Q: What does DFT (PBEsol) give for K2HfF6 [C2/c] (+2% biaxial strain in the (001) plane, other dimensions held) (remark: doubtful)?
A: The hole mass (harmonic mean over directions) is 8.603 m_e.

Q: What does r2SCAN meta-GGA give for CaVAsO6 [Cm, No. 8] (biaxial ε∥ = +0.5%, (001) plane)?
A: The lattice constant a is 10.40 Å, the lattice constant b is 3.728 Å, the lattice constant c is 6.869 Å, the density is 3.362 g/cm³, the mean distance to the nearest neighbour is 1.765 Å and the shortest distance from O to its first shell of neighbours is 1.624 Å.

Q: What does DFT (PBEsol) give for KF [Fm-3m, No. 225] (at a pressure of 10 GPa)?
A: The mean electron effective mass is 0.52 m_e.

Q: What does r2SCAN meta-GGA give for Pb3WO5BrCl [Cmcm] (-3% biaxial strain in the (010) plane, other dimensions held) (remark: doubtful)?
A: The mean electron effective mass is 2.33 m_e.

Q: What does WC give for lepidocrocite (HFeO2) [Cmcm, No. 63] (remark: not the ground state)?
A: The net magnetic moment is 1.1 μB/atom.

Task: estimate the rVV10 result for Sn4Ge4Te9S3 [P1, No. 1] (uniaxially strained by -4.5% along [100]) (remark: doubtful: the k-points may have missed a band edge, or a crossing of bands).
Answer: computed band gap 0.2 eV

Task: estimate the DFT (PBE) result for LiGaO2 [Imma, No. 74] (remark: doubtful: it includes the strain energy of another functional's geometry).
Answer: energy relative to the R-3m order 105.8 meV/atom

Q: What does EAM (force field) give for TaMo2 [Fmmm, No. 69]?
A: The volume is 16 Å³/atom.

Q: What does DFT (PBEsol) give for PbSiSb2 [R3m, No. 160]?
A: The density is 6.220 g/cm³, the mean distance to the nearest neighbour is 2.749 Å, the lattice constant a is 4.741 Å, the lattice constant c is 19.70 Å and the mean distance from the Sb site to its 4 nearest neighbours is 2.858 Å.

Task: estimate the SCAN result for Ga4P2AsSb [P-42m].
Answer: computed smallest direct gap 0.550 eV

Task: estimate the DFT (PBE) result for PdRuSi2 [P2_1/m, No. 11].
Answer: volume 14 Å³/atom

Q: What does DFT (PBE) give for RbKDy2S4 [C2/m, No. 12] (biaxial ε∥ = -1%, (001) plane)?
A: The net magnetic moment is 1.2 μB/atom.

Task: estimate the DFT (PBEsol) result for CoNiSn2 [Pmma, No. 51].
Answer: net magnetic moment 0.1 μB/atom

Task: estimate the vdW-DF-C09 result for HgZnO2 [P3m1].
Answer: formation energy -1.0 eV/atom

Q: What does LAK give for a two-dimensional crystal of WO2?
A: The ionization energy is 6.6 eV.

Task: estimate the MACE-MPA-0 (machine-learned potential) result for Hf5CAs4 [R-3m, No. 166].
Answer: elastic constant C44 101.1 GPa, Poisson's ratio (Hill average) 0.284, longitudinal speed of sound in a polycrystal 4.697 km/s, transverse speed of sound in a polycrystal 2.580 km/s and elastic Debye temperature 326.2 K

Q: What does MACE-MPA-0 (machine-learned potential) give for AgCuSn [P3m1, No. 156]?
A: The lowest optical phonon at the zone centre (negative if imaginary) is 55.94 cm⁻¹.

Q: What does DFT (PBEsol) give for Rb3Ge3Br2ClI6 [Cm, No. 8] (biaxial ε∥ = -1.5%, (001) plane)?
A: The volume is 36 Å³/atom.

Task: estimate the DFT (PBEsol) result for Sr3AsCl3 [Pm-3m].
Answer: lowest optical phonon at the zone centre (negative if imaginary) 59.84 cm⁻¹, mean electronic relative permittivity 4.517, long-wavelength refractive index (mean over directions) 2.125 and birefringence (extraordinary less ordinary index) 0.000

Q: What does DFT (PBE) give for Hf3As2S3 [P-62m]?
A: The density of states within about 0.2 eV of the Fermi level is 0.157 states/eV per atom.

Q: What does DFT (PBEsol) give for CoCu2Al3 [Fmm2, No. 42] (at a pressure of 5 GPa)?
A: The volume is 13 Å³/atom.

In experiments on HfO2 (P21/c), the Debye temperature is 484 K (polycrystal, from elastic constants, from sonic-resonance elastic moduli).
Task: estimate the SevenNet-l3i5+D3(BJ) (machine-learned potential) result for cubic HfO2 [Fm-3m, No. 225].
Answer: elastic Debye temperature 485.1 K

Q: What does PW91 give for Nd2AlGaO6 [R-3, No. 148] (+3% equibiaxial strain in (0001), other strain components zero)?
A: The density of states within about 0.2 eV of the Fermi level is 3.200 states/eV per atom, the spin polarisation near the Fermi level is 100 % and the largest spin moment on one atom is 3.010 μB.

Q: What does DFT (PBE) give for YGa2N3 [P-3m1, No. 164]?
A: The hole mass (harmonic mean over directions) is 0.685 m_e, the shear modulus (Hill average) is 73.03 GPa, the Young's modulus (Hill average) is 192.5 GPa, the elastic constant C11 is 322.3 GPa and the elastic constant C12 is 123.8 GPa.

Task: estimate the r2SCAN meta-GGA result for Sn2Zn2S3Se [P3m1, No. 156] (at the lattice parameters of Hg2Zn2S3Se).
Answer: density of states within about 0.2 eV of the Fermi level 0.061 states/eV per atom

Task: estimate the r2SCAN meta-GGA result for K2TaSbO6 [Fm-3m, No. 225].
Answer: static dielectric constant 19

Q: What does DFT (PBE) give for AgIn [P4/mmm, No. 123] (biaxial ε∥ = +1.2%, (001) plane) (remark: without LO-TO splitting)?
A: The highest zone-center phonon frequency is 124 cm-1.

Q: What does DFT (PBE) give for SnSi5Ge6 [Cm, No. 8] (uniaxially strained by -2.4% along [100])?
A: The longest distance from Sn to its first shell of neighbours is 2.625 Å and the mean transverse strain is 0.435 %.

Task: estimate the WC result for a two-dimensional crystal of ZrS2 (+0.75% uniaxial strain along the shortest lattice vector).
Answer: computed band gap 1.0 eV

Task: estimate the PBE+D3(BJ) result for WMo3S8 [Imm2] (-0.8% biaxial strain in the (010) plane).
Answer: lattice constant a 3.125 Å, lattice constant b 24.23 Å, lattice constant c 5.412 Å, density 5.901 g/cm³, mean distance to the nearest neighbour 2.395 Å and shortest distance from S to its first shell of neighbours 2.394 Å

Task: estimate the DFT (PBEsol) result for Nb3Se4 [P6_3/m, No. 176] (at the lattice parameters of Nb3Te4).
Answer: bulk modulus 25 GPa

Task: estimate the DFT-LDA result for A15 Nb3Ir.
Answer: density of states within about 0.2 eV of the Fermi level 0.704 states/eV per atom